Bi₃Se₄ in R-3m; r2SCAN+rVV10; E_f -0.34 eV atom⁻¹ [observed: formation enthalpy -204.5 kJ/mol (powder, 298 K, EMF of concentration cells)]
Na₂ZnSiSe₄ in I-42m; vdW-DF-C09 (remark: doubtful: it includes the strain energy of another functional's geometry); E_f -0.72 eV atom⁻¹
Ba₂Mg₂AsSbF₂ in P4mm; optB88-vdW (remark: doubtful: it includes the strain energy of another functional's geometry); E_f -2.26 eV atom⁻¹
Cs₂TeCl₄Br₂ in I4/mmm; HSE06; E_f -1.32 eV atom⁻¹
In₂Al₅As₆P in R3m; PBEsol; E_f -0.36 eV atom⁻¹
NbTaS₂Se₂ in C2/m; TM (remark: doubtful: it includes the strain energy of another functional's geometry); E_f -0.99 eV atom⁻¹
CoNi₅Cu₁₀ in Cmmm; TM (remark: doubtful: it includes the strain energy of another functional's geometry); E_f 0.06 eV atom⁻¹
PbSi₉C₂ in P3m1; r2SCAN (remark: doubtful: it includes the strain energy of another functional's geometry); E_f 0.72 eV atom⁻¹
PbLiSeF in P4/nmm; LDA; E_f -1.62 eV atom⁻¹
LaSc₃O₆ in Imm2; r2SCAN; E_f -3.77 eV atom⁻¹
MnRu₂Zn in Fm-3m; MACE-MPA-0 (machine-learned potential) (remark: not the ground state); E_f 0.01 eV atom⁻¹
HfGeSn₂Se₈ in P-1; rev-vdW-DF2 (remark: doubtful: it includes the strain energy of another functional's geometry); E_f -0.45 eV atom⁻¹
GaBiSe₄ in Cmmm; PBEsol; E_f 0.00 eV atom⁻¹
LiRuO₃ in P2₁/m; SevenNet-0 (machine-learned potential); E_f -1.23 eV atom⁻¹
YSb₂ in P4/nmm; PET-OMat-S (machine-learned potential); E_f -0.68 eV atom⁻¹
Co₂WGe₃ in P-4m2; SCAN+rVV10; E_f -0.16 eV atom⁻¹